Calculated properties

ordered Ti0.5Hf0.5N (#166), at 6 GPa
functional: PBEsol
volume: 10.2 Å³/atom

Ta5Ru (#65), +4.5% shear strain between [010] and [100]
functional: GAM
density of states within about 0.2 eV of the Fermi level: 0.824 states/eV per atom
energy relative to the unstrained cell: 13.09 meV/atom
shear stress: 5.299 GPa

C10H7Cl2NO3S (#2)
functional: LDA
remark: doubtful: it includes the strain energy of another functional's geometry
energy of formation: -0.32 eV/atom

Pb4CdSe5 (Immm)
functional: HSE06
energy of formation: -0.60 eV/atom

Mo2Ag2CuAl3 (#99)
functional: WC
remark: doubtful: it includes the strain energy of another functional's geometry
energy of formation: 0.11 eV/atom

Co6AlGaSi4 (P6/mmm)
functional: PET-OMat-S (machine-learned potential)
elastic constant C44: 95.40 GPa
Poisson's ratio (Hill average): 0.234
longitudinal speed of sound in a polycrystal: 7.130 km/s
transverse speed of sound in a polycrystal: 4.199 km/s
elastic Debye temperature: 590.1 K

WAl4 (#87)
functional: HSE12s
volume: 15.1 Å³/atom

RuSi (P21/c)
functional: PBEsol
volume: 12.8 Å³/atom

MoIrAu (#11)
functional: PBEsol
calculated band gap: 0.00 eV

RuRh2Al3 (#164)
functional: r²SCAN
density: 8.156 g/cm³
mean distance to the nearest neighbour: 2.572 Å
lattice constant a: 4.208 Å
lattice constant c: 5.149 Å
mean distance from the Rh site to its 8 nearest neighbours: 2.578 Å

hafnium ditelluride (HfTe2) (#122), on the lattice of GeTe2
functional: PBEsol
calculated smallest direct gap: 0.855 eV

Pt2Cu7 (#162)
functional: r²SCAN
density: 12.30 g/cm³
mean distance to the nearest neighbour: 2.535 Å
lattice constant a: 4.548 Å
lattice constant c: 6.293 Å
mean distance from the Pt site to its 12 nearest neighbours: 2.632 Å

YV4Cu3O12 (#204)
functional: r²SCAN
energy of formation: -2.29 eV/atom

Be3Zn3SeTe5 (#156)
functional: MACE-MPA-0 (machine-learned potential)
shear modulus (Hill average): 26.55 GPa
Young's modulus (Hill average): 68.72 GPa
elastic constant C11: 92.90 GPa
elastic constant C12: 40.59 GPa
elastic constant C13: 28.76 GPa
elastic constant C33: 119.5 GPa

C6H18AlCl3N2 (Pnma), +1% uniaxial strain along [100]
functional: PET-OMAD-S+D3(BJ) (machine-learned potential)
volume: 9.4 Å³/atom
measured: unstrained C6H18AlCl3N2 (Pnma): volume 10.38 Å³/atom (203 K, diffraction)

FeCoMn (#62), +2% uniaxial strain along [010]
functional: optB86b-vdW
density of states within about 0.4 eV of the Fermi level: 1.323 states/eV per atom

LiLa2FeO6 (R-3), -0.75% uniaxial strain along [0001]
functional: PBEsol
remark: not the ground state
hole mass (harmonic mean over directions): 1.136 m_e
largest spin moment on one atom: 2.277 μB
energy relative to the unstrained cell: 0.444 meV/atom
uniaxial stress, positive in tension: -1.554 GPa

titanium monotelluride (TiTe) (#63)
functional: PBEsol
density: 7.142 g/cm³
mean distance to the nearest neighbour: 2.759 Å
lattice constant a: 3.609 Å
lattice constant b: 6.255 Å
lattice constant c: 7.228 Å
mean distance from the Ti site to its 8 nearest neighbours: 2.971 Å

MnBSbO (#26), on the lattice of MnBAsO
functional: r²SCAN
density of states within about 0.4 eV of the Fermi level: 0.202 states/eV per atom
largest spin moment on one atom: 3.633 μB

urea phase IV (CH4N2O), at 2 GPa
functional: HSE06+D3(BJ)
calculated band gap: 7.24 eV

digallium pentatelluride (Ga2Te5) (#36)
functional: rev-vdW-DF2
energy of formation: -0.21 eV/atom

ordered Hg0.6Cd0.4S (#160)
functional: r²SCAN+rVV10
calculated smallest direct gap: 0.335 eV

Cs2MgSnSe4 (#121)
functional: PBEsol
energy of formation: -0.98 eV/atom

RbCuWO4 (#82), +1.5% biaxial strain in the (001) plane
functional: HSE06
calculated band gap: 3.11 eV

ordered Mg0.25Hg0.5Zn0.25Te (#82), on the lattice of CdHg2ZnTe4
functional: PBEsol
elastic constant C33: 54.13 GPa
elastic constant C44: 21.25 GPa
Poisson's ratio (Hill average): 0.334
longitudinal speed of sound in a polycrystal: 3.106 km/s
transverse speed of sound in a polycrystal: 1.552 km/s
elastic Debye temperature: 162.2 K

Nb3TaMo4 (P4/mmm)
functional: MACE-MPA-0 (machine-learned potential)
lowest optical phonon at the zone centre (negative if imaginary): 53.06 cm⁻¹

ordered HfS0.4Se0.8Te0.8 (#156)
functional: HSE06+D3(BJ)
remark: doubtful: it includes the strain energy of another functional's geometry
energy of formation: -1.35 eV/atom

Zn2SbTi3O8 (#166)
functional: optPBE-vdW
density of states within about 0.4 eV of the Fermi level: 0.396 states/eV per atom

gold(I) fluoride (AuF), two-dimensional structure, on the lattice of TlF
functional: HSEsol
calculated band gap: 2.07 eV

Bi2Sb4SeTe8 (#156), +6.75% shear strain between [1-100] and [11-20]
functional: HSE06+D3
calculated smallest direct gap: 0.348 eV
energy relative to the unstrained cell: 11.76 meV/atom
shear stress: 1.743 GPa

ordered Al0.5Ga0.5P0.5Sb0.5 (#6)
functional: r²SCAN
calculated band gap: 0.31 eV

NbPt2SSe5 (#156)
functional: HSE06+D3(BJ)
remark: doubtful: it includes the strain energy of another functional's geometry
energy of formation: -0.58 eV/atom